1. RuLa2LiO6 in P2_1/c: r2SCAN maximum spin magnetic moment on a single atom 2.014 μ_B; vs measured: ordered moment = 2.2 μB (for Ru, give or take 0.2, by neutron diffraction)
2. Fe3Cr5Mn3Si5 in R3m, biaxially strained by +1.5% in the (0001) plane: PBEsol (remark: doubtful) maximum spin magnetic moment on a single atom 2.184 μ_B, E(ε) − E(0) 5.832 meV/atom, average in-plane normal stress (+ tensile, − compressive) 5.702 GPa
3. CoAuNa2O4 in Pm: r2SCAN maximum spin magnetic moment on a single atom 1.600 μ_B
4. RbCrVCl6 in P-31c, +1.5% biaxial strain in the (0001) plane, other dimensions held: PBEsol maximum spin magnetic moment on a single atom 2.947 μ_B, E(ε) − E(0) 2.490 meV/atom, average in-plane normal stress (+ tensile, − compressive) 0.964 GPa
5. MnCaBaO4 in I4mm, lattice fixed to that of BaSrMnO4: HSE06 maximum spin magnetic moment on a single atom 2.721 μ_B
6. double perovskite WMnBa2O6: LDA (remark: not the ground state) maximum spin magnetic moment on a single atom 4.156 μ_B; vs measured: ordered moment = 4.5 μB (for Mn, give or take 0.1, at 2 K, by neutron diffraction, on a powder)
7. HfCrNaTe4 in Cm, opposite spins on successive (001) layers: PBEsol maximum spin magnetic moment on a single atom 2.984 μ_B, energy referenced to the state obtained from a ferromagnetic (FM) initial guess -4.20 meV per Cr atom
8. Zn2CoSe2O9 in P2_1/m: r2SCAN maximum spin magnetic moment on a single atom 2.660 μ_B
9. Ba2LuRuO6 in Fm-3m, started as Fm-3m: PBEsol maximum spin magnetic moment on a single atom 1.838 μ_B; vs measured: ordered moment = 2.06 μB (powder, for Ru, neutron diffraction)
10. MnC2N2S2 in C2/m, spins up-up-down: r2SCAN+D3(BJ) maximum spin magnetic moment on a single atom 4.414 μ_B, energy difference ΔE with respect to the FM-initialised solution -36.90 meV per Mn atom; vs measured: MnC2N2S2 (C2/m): ordered moment = 4.02 μB (for Mn, at 1.5 K, by neutron diffraction, on a powder)
11. VF4 in P21/c, spins alternating (001) planes: TASK maximum spin magnetic moment on a single atom 1.059 μ_B
12. C10H12Br2CuN4O2 in P-1: BEEF-vdW (remark: doubtful: it relaxed to a cell whose proportions differ from the given one's by over 8%) maximum spin magnetic moment on a single atom 0.461 μ_B